Hg$_2$MgSe$_3$ (space group Cm, monoclinic); optB88-vdW; theoretical bandgap energy: 0.00 eV
Fe$_4$Ni$_7$Pd (space group P-1, triclinic), (001)-oriented surface, film 6.1 angstroms in thickness; r²SCAN; theoretical bandgap energy: 0.00 eV
ordered In$_{0.25}$Ga$_{0.75}$Se (space group Cm, monoclinic), sheet, N = 2 layers; HISS; theoretical bandgap energy: 2.58 eV
Cu$_2$P$_2$U (space group P-3m1, trigonal), (11-20)-oriented surface, film 3.8 angstroms in thickness; HSE06 (remark: doubtful); theoretical bandgap energy: 0.70 eV
MgNb$_2$Rh$_3$ (space group P4/mmm, tetragonal), (110)-oriented surface, film 4.1 angstroms in thickness; HISS; theoretical bandgap energy: 0.00 eV
Mg4Pd2Ag3 (space group P-3m1); r²SCAN; theoretical bandgap energy: 0.00 eV
YClBr2 (space group C2/m); HSE06+D3(BJ); theoretical bandgap energy: 5.05 eV
alpha-Br$_8$Nb$_3$, sheet, N = 2 layers; r2SCAN+D3(BJ)-ATM; theoretical bandgap energy: 0.00 eV [observed: bulk Br8Nb3 (layer-dimerized low-temperature phase, R-3m): optical gap = 0.37 eV (single crystal, FTIR transmission spectroscopy)]
AlBaCuSi$_2$ (space group I-4m2, tetragonal); r2SCAN+rVV10; theoretical bandgap energy: 0.00 eV
LaO$_3$Sc (space group P-6m2, hexagonal); r²SCAN; theoretical bandgap energy: 1.96 eV [observed: LaO3Sc (Pnma): band gap = 6.0 eV (onset of optical conductivity)]
WMoS4 (space group Pc), sheet, 1 layer; MS-PBEl; theoretical bandgap energy: 1.88 eV [observed: WMoS4 (alloy, P63/mmc): band gap = 2.2 eV (1 layer, 300 K, scanning tunnelling spectroscopy)]
Na2MgSnSe4 (space group I-4); HSE06; theoretical bandgap energy: 2.67 eV